Cu3ZnMnZr [#160]
functional: r2SCAN meta-GGA
atomic volume: 14.1 Å³ per atom

W6Lu3LaO24 [#1]
functional: r2SCAN meta-GGA
atomic volume: 13.6 Å³ per atom

Ni3Pd3Co [#160]
functional: MACE-MPA-0 (machine-learned potential)
atomic volume: 13.1 Å³ per atom

Ag3RbSe2 [#12]
functional: HSE06 hybrid DFT
atomic volume: 25.7 Å³ per atom
experimental value: volume = 24.75 Å³/atom (diffraction)